{"formula": "Al2LuScO6", "sg": "P21/c", "case": "at 12 GPa", "xc": "PET-MAD-S 1.6 (machine-learned potential)", "volume [Å³ per atom]": 10.2}
{"formula": "Cr2Nb2CN", "sg": "P4mm", "case": "-4.5% uniaxial strain along [100]", "xc": "LDA", "volume [Å³ per atom]": 10.7}
{"formula": "ReMo3S8", "sg": "Pmm2", "case": "+1% uniaxial strain along [100]", "xc": "PBE+D3(BJ)", "volume [Å³ per atom]": 17.2}
{"formula": "Pd2Pt2GeSi", "sg": "Cm", "case": "+1.2% uniaxial strain along [010]", "xc": "PET-MAD-S 1.6 (machine-learned potential)", "volume [Å³ per atom]": 15.9}
{"formula": "Ti2ZrHfSe8", "sg": "Pmm2", "case": "+2% biaxial strain in the (001) plane", "xc": "PBEsol", "volume [Å³ per atom]": 24.1}
{"formula": "CuAu-ordered AlGaAs2", "xc": "GFN1-xTB (tight binding)", "volume [Å³ per atom]": 22.8}
{"formula": "SnSeO4", "sg": "Pnma", "xc": "MACE-MPA-0 (machine-learned potential)", "volume [Å³ per atom]": 17.0}
{"formula": "CsErSe4", "sg": "P4/nbm", "case": "-0.8% uniaxial strain along [001]", "xc": "PBEsol", "remark": "not the ground state", "volume [Å³ per atom]": 28.0}
{"formula": "Ag6AsPO8", "sg": "P23", "case": "at 8 GPa", "xc": "PBE", "volume [Å³ per atom]": 13.6}
{"formula": "NaLaHf2O6", "sg": "Fm-3m", "xc": "MACE-MPA-0 (machine-learned potential)", "volume [Å³ per atom]": 13.8}
{"formula": "BiRb6As", "sg": "P4/mmm", "case": "at 6 GPa", "xc": "PBE+D3(BJ)", "volume [Å³ per atom]": 31.1}
{"formula": "CsO3Cl", "sg": "R3m", "case": "-1.5% biaxial strain in the (11-20) plane", "xc": "PET-OMat-S (machine-learned potential)", "volume [Å³ per atom]": 21.0, "observed": "unstrained CsO3Cl (R3m): volume = 19.67 Å³/atom (298 K, diffraction)"}
{"formula": "GaIn3P4", "sg": "P-43m", "xc": "PBEsol", "volume [Å³ per atom]": 24.0}
{"formula": "GeBi2Te4", "sg": "R3m", "xc": "r2SCAN+rVV10", "volume [Å³ per atom]": 32.7, "observed": "GeBi2Te4 (R-3m): volume = 29.61 Å³/atom (diffraction)"}
{"formula": "SnPbSr2O6", "sg": "C2/m", "case": "+1.5% biaxial strain in the (001) plane", "xc": "PBE", "volume [Å³ per atom]": 14.8}
{"formula": "BiInAu10", "sg": "C2", "xc": "PET-OMat-S (machine-learned potential)", "volume [Å³ per atom]": 19.3}
{"formula": "wurtzite boron nitride", "case": "+0.5% uniaxial strain along [0001]", "xc": "MACE-MPA-0 (machine-learned potential)", "volume [Å³ per atom]": 5.9, "observed": "unstrained BN (F-43m): volume = 5.91 Å³/atom (diffraction)"}
{"formula": "TaPt4S10", "sg": "C2/m", "case": "-3% biaxial strain in the (100) plane", "xc": "PBE+D3(BJ)", "volume [Å³ per atom]": 17.6}
{"formula": "SnMn3N", "sg": "Pm-3m", "xc": "SCAN", "remark": "doubtful", "volume [Å³ per atom]": 13.7}
{"formula": "Al2RhRu", "sg": "Fm-3m", "xc": "PBE", "volume [Å³ per atom]": 13.5}
{"formula": "WCo3PtNi3", "sg": "P-4m2", "xc": "PBEsol", "volume [Å³ per atom]": 11.5}
{"formula": "ReSSe", "sg": "P-3m1", "case": "+3% biaxial strain in the (0001) plane", "xc": "r2SCAN+D3(BJ)", "volume [Å³ per atom]": 19.3}
{"formula": "plumbous chloride", "sg": "P42/mnm", "xc": "LDA", "volume [Å³ per atom]": 31.0, "observed": "PbCl2 (Pnma): volume = 25.91 Å³/atom (diffraction)"}
{"formula": "InCdHg4Sr2", "sg": "R-3m", "xc": "vdW-DF-cx", "volume [Å³ per atom]": 24.8}
{"formula": "PtRu2", "sg": "P-3m1", "xc": "SevenNet-l3i5 (machine-learned potential)", "volume [Å³ per atom]": 14.6}
{"formula": "IrRu3", "sg": "Imm2", "case": "-0.8% biaxial strain in the (100) plane", "xc": "CHGNet 0.3.0 (machine-learned potential)", "volume [Å³ per atom]": 14.0}
{"formula": "Sr2HfSnO6", "sg": "Fm-3m", "xc": "PBEsol", "volume [Å³ per atom]": 13.5}
{"formula": "Ta5Ge3", "sg": "P63/mcm", "xc": "PET-OMat-S (machine-learned potential)", "volume [Å³ per atom]": 16.9}
{"formula": "scandium orthotantalate", "sg": "P21/c", "case": "-2.4% biaxial strain in the (001) plane", "xc": "PBE", "volume [Å³ per atom]": 11.7}
{"formula": "NaK2Cl3", "sg": "P-3m1", "case": "-2.4% biaxial strain in the (0001) plane", "xc": "r2SCAN+D3(BJ)", "volume [Å³ per atom]": 26.3}
{"formula": "trigonal tellurium", "sg": "P3121", "case": "at 1.5 GPa", "xc": "PBE+D3(BJ)", "volume [Å³ per atom]": 30.6, "observed": "Te (P3121) at ambient pressure: volume = 33.94 Å³/atom (diffraction)"}
{"formula": "TaZr", "sg": "P-3m1", "xc": "PBEsol", "volume [Å³ per atom]": 19.9}